When L10-ordered FePt is calculated with PBE, the volume is 14 Å³ per atom. In experiments on FePt (P4/mmm), the volume is 13.70 Å³/atom (diffraction).
When MnFePdNi5 in P4/mmm (+0.8% biaxial strain in the (100) plane) is calculated with PBEsol, the volume is 11 Å³ per atom.
We ran PET-OMAD-S (machine-learned potential) on L10 TiAl and found that its volume is 16 Å³ per atom.
When ordered H<sub>2</sub>Mg<sub>0.5</sub>Zn<sub>0.5</sub>O<sub>2</sub> in C2/m is calculated with PBE+D3(BJ), the volume is 8 Å³ per atom.
When Sn4As3 in R-3m (+1.2% uniaxial strain along [1-100]) is calculated with optB88-vdW, the volume is 28 Å³ per atom. When unstrained Sn4As3 (R-3m) is measured, the volume is 24.76 Å³/atom (diffraction).
We ran PET-MAD-S 1.6 (machine-learned potential) on In<sub>2</sub>GaSb<sub>3</sub> (indium gallium antimonide) in I-4m2 and found that its volume is 33 Å³ per atom.
When Cu2NiAg in F-43m (at 10 GPa) is calculated with PBEsol, the volume is 12 Å³ per atom.
We ran rigid-ion Morse (force field) on cubic SrTiO<sub>3</sub> (under 4.5 GPa pressure) and found that its volume is 12 Å³ per atom. Measurements on SrTiO3 (Pm-3m) at ambient pressure find a volume of 11.85 Å³/atom (diffraction).
When ZrSe<sub>2</sub> (zirconium selenide) in P-3m1 is calculated with PBE+D3(BJ), the volume is 24 Å³ per atom.
We ran PBEsol on ZrAlFe4 in Pmma (no spin) and found that its volume is 12 Å³ per atom.
We ran SevenNet-l3i5 (machine-learned potential) on ordered W<sub>0.75</sub>Mo<sub>0.25</sub>Ge<sub>0.25</sub>Si<sub>1.75</sub> in Cm (+1.2% biaxial strain parallel to (001)) and found that its volume is 14 Å³ per atom.
We ran PBEsol on the Fe-Co compound FeCo<sub>5</sub> in P2/m and found that its volume is 11 Å³ per atom.